Volume, by material and method

### Sr5(AsO4)3F apatite
| source | value | notes |
|---|---|---|
| DFT-r2SCAN | 15.3 Å³/atom | calculated |
| expt. | 15.22 Å³/atom | 294 K, diffraction |

### orthorhombic perovskite BaPuO3
| source | value | notes |
|---|---|---|
| r2SCAN+U | 16.91 Å³/atom | calculated |
| r2SCAN+rVV10 | 16.64 Å³/atom | calculated |
| DFT-r2SCAN | 16.85 Å³/atom | calculated |
| expt. | 16.84 Å³/atom | diffraction |

### Ni2SiO4 (Pnma)
| source | value | notes |
|---|---|---|
| DFT-HSE06 | 10.14 Å³/atom | calculated |
| r2SCAN+U | 10.15 Å³/atom | calculated |
| DFT-r2SCAN | 10.05 Å³/atom | calculated |
| expt. | 10.11 Å³/atom | diffraction |

### CsCl-type PdBe
| source | value | notes |
|---|---|---|
| DFT (LDA) | 10.66 Å³/atom | calculated |
| DFT-PBE | 11.32 Å³/atom | calculated |
| DFT-r2SCAN | 11.12 Å³/atom | calculated |
| expt. | 11.13 Å³/atom | diffraction |

### CH6N2O3 (Pbcn)
| source | value | notes |
|---|---|---|
| r2SCAN+rVV10 | 8.14 Å³/atom | calculated |
| expt. | 8.70 Å³/atom | diffraction |

### C26H12Cl4GaS14 (P21/m)
| source | value | notes |
|---|---|---|
| r2SCAN+D3(BJ) | 15.28 Å³/atom | calculated |
| rVV10 | 15.21 Å³/atom | calculated |
| expt. | 15.65 Å³/atom | 296 K, diffraction |

### YV2Al20 (Fd-3m)
| source | value | notes |
|---|---|---|
| DFT-r2SCAN | 16.22 Å³/atom | calculated |
| expt. | 16.70 Å³/atom | diffraction |

### CsDyZnSe3 (Cmcm)
| source | value | notes |
|---|---|---|
| r2SCAN+rVV10 | 29.48 Å³/atom | calculated |
| DFT-r2SCAN | 30.46 Å³/atom | calculated |
| expt. | 29.59 Å³/atom | 153 K, diffraction |

### α-MnTe (P63/mmc)
| source | value | notes |
|---|---|---|
| DFT-HSE06 | 25.04 Å³/atom | calculated |
| DFT-r2SCAN | 24.47 Å³/atom | calculated |
| DFT (LDA) | 21.47 Å³/atom | calculated |
| expt. | 25.08 Å³/atom | diffraction |

### KCu2TaSe4 (Ama2)
| source | value | notes |
|---|---|---|
| DFT-PBE | 27.24 Å³/atom | calculated |
| DFT-PBEsol | 24.85 Å³/atom | calculated |
| DFT-HSE06 | 27.24 Å³/atom | calculated |
| expt. | 25.52 Å³/atom | diffraction |

### VN (Fm-3m)
| source | value | notes |
|---|---|---|
| DFT-PBEsol | 8.446 Å³/atom | calculated |
| DFT (LDA) | 8.265 Å³/atom | calculated |
| DFT-PBE | 8.735 Å³/atom | calculated |
| expt. | 8.82 Å³/atom | 293 K, diffraction |

### C6H11Cl2N3O10 (P-1)
| source | value | notes |
|---|---|---|
| r2SCAN+rVV10 | 9.71 Å³/atom | calculated |
| expt. | 10.13 Å³/atom | 115 K, diffraction |